Simulation summary

rhombohedral scandium oxide (space group #167)
functional: DFT (r2SCAN)
volume: 11.7 Å³ per atom
experiment: Sc2O3 (Ia-3): volume 11.80 Å³/atom (diffraction)

hexagonal lead hexafluorozirconate (space group #174)
functional: hybrid DFT (HSE06)
volume: 14.9 Å³ per atom

orthorhombic BeRuGdB₃ (space group #65)
functional: DFT (r2SCAN)
volume: 10.9 Å³ per atom

triclinic chlorine difluoride (space group #2)
functional: r2SCAN+rVV10
volume: 16.4 Å³ per atom

silicon
functional: LAK
volume: 20.4 Å³ per atom
experiment: volume 20.02 Å³/atom (298 K, diffraction)

tetragonal Pt₅Mn₃Mg₂ (space group #83)
functional: DFT (r2SCAN)
volume: 15.0 Å³ per atom

monoclinic AgLiSe (space group #12)
functional: DFT (r2SCAN)
volume: 19.7 Å³ per atom

trigonal TcLi₂F₆ (space group #162)
functional: DFT (r2SCAN)
volume: 10.4 Å³ per atom

hexagonal ordered ZrBr₁.₅Cl₀.₅ (space group #187)
functional: r2SCAN+rVV10
volume: 24.0 Å³ per atom

tetragonal CuBaSb₂ (space group #129)
functional: DFT (r2SCAN)
volume: 29.1 Å³ per atom

KH2PO4 (space group Cc)
functional: DFT (r2SCAN)
volume: 12.1 Å³ per atom
experiment: KH2PO4 (Fdd2): volume 11.85 Å³/atom (diffraction)

Cs2KZrOF5 (space group I4mm)
functional: DFT (r2SCAN)
volume: 20.1 Å³ per atom

tetragonal lithium thiophosphate (space group #121)
functional: DFT (r2SCAN)
volume: 19.5 Å³ per atom

rhombohedral Cu₃Na₃P₂ (space group #166)
functional: HSEsol
volume: 18.3 Å³ per atom

triclinic Si₂NCl₅ (space group #2)
functional: r2SCAN+D4
volume: 25.7 Å³ per atom
experiment: Si2NCl5 (P21/c): volume 27.38 Å³/atom (diffraction)

monoclinic Fe₃SrO₆ (space group #12)
functional: DFT (r2SCAN)
volume: 13.5 Å³ per atom

RbNiCrF6 (space group F-43m)
functional: DFT (r2SCAN)
volume: 13.7 Å³ per atom

monoclinic MoAgO₂F₄ (space group #12)
functional: r2SCAN+U
volume: 15.2 Å³ per atom

cubic LiRbS (space group #198)
functional: DFT (r2SCAN)
volume: 25.0 Å³ per atom
experiment: LiRbS (P4/nmm): volume 23.67 Å³/atom (diffraction)

tetragonal Ga₂Gd (space group #131)
functional: DFT (r2SCAN)
volume: 21.3 Å³ per atom
experiment: Ga2Gd (P6/mmm): volume 21.30 Å³/atom (diffraction)

monoclinic P₂S₂I₄ (space group #12)
functional: r2SCAN+D4
volume: 39.5 Å³ per atom

rhombohedral samarium aluminate (space group #167)
functional: DFT-PBE
volume: 10.7 Å³ per atom
experiment: SmAlO3 (Pnma): volume 10.46 Å³/atom (diffraction)

hexagonal HgCaGe (space group #186)
functional: DFT (r2SCAN)
volume: 23.3 Å³ per atom

hexagonal niobium diboride
functional: DFT (r2SCAN)
volume: 9.2 Å³ per atom